{"formula": "CdZn₄S₅ (cadmium zinc sulfide)", "sg": "P3m1, trigonal", "observed": "CdZn4S5 (alloy, F-43m): band gap = 3.25 eV (film, 190 nm, optical absorption)", "xc": "GGA-PBE", "theoretical minimum direct band gap [eV]": 1.524}
{"formula": "BePdF₆ (beryllium palladium fluoride)", "sg": "R-3, rhombohedral", "case": "-2.4% biaxial strain in the (0001) plane", "xc": "GGA-PBE", "relative change in the (0001) interplanar spacing [%]": 1.551}
{"formula": "Ti₈Si₅Ge₃", "sg": "P2/m, monoclinic", "case": "+3% biaxial strain in the (001) plane", "xc": "GGA-PBEsol", "near-Fermi-level density of states (DOS, window half-width ≈ 0.4 eV) [states/eV per atom]": 0.593, "strain energy [meV atom⁻¹]": 11.38, "⟨σ_∥⟩ (tension positive) [GPa]": 3.710}
{"formula": "Mn₂SSe", "sg": "P-6m2, hexagonal", "case": "+1% uniaxial strain along [1-100]", "xc": "LAK", "net magnetization [Bohr magnetons per atom]": 0.00}
{"formula": "Nb3Mo3Co7", "sg": "R3m", "xc": "GGA-PBE", "near-Fermi-level density of states (DOS, window half-width ≈ 0.4 eV) [states/eV per atom]": 1.273}
{"formula": "Pb₂GaSbO₆", "sg": "P4/mmm, tetragonal", "xc": "PBE0@PBE", "theoretical minimum direct band gap [eV]": 2.425}
{"formula": "Cd₂MnSeTe₂", "sg": "Imm2, orthorhombic", "case": "-1% biaxial strain in the (001) plane", "xc": "LDA", "largest atomic spin magnetic moment [μ_B]": 4.676}
{"formula": "SiGe", "sg": "R-3m, rhombohedral", "xc": "HSE06", "theoretical minimum direct band gap [eV]": 1.061}